Calculated properties

| Crystal | Symmetry | Case | Method | Remark | Result | experiment |
|---|---|---|---|---|---|---|
| β-Si3N4 | P63/m | +1.6% uniaxial strain along [0001] | DFT-PBE | - | volume 10.7 Å³ per atom | unstrained Si3N4 (P63/m): volume 10.39 Å³/atom (150 K, diffraction) |
| Nb2TaMoP4 | P-6m2 | - | PW91 | - | density of states within about 0.4 eV of the Fermi level 0.346 states/eV per atom | - |
| indium(III) phosphate (InPO$_{4}$) | I4$_{1}$/amd | - | AM05 | - | calculated band gap 3.13 eV | InPO4 (orthorhombic, Cmcm): band gap 4.5 eV |
| WHfO$_{5}$ | C2 | +3.6% biaxial (100) strain at constant perpendicular cell length | SCAN | doubtful | hole mass (harmonic mean over directions) 3.064 m_e | - |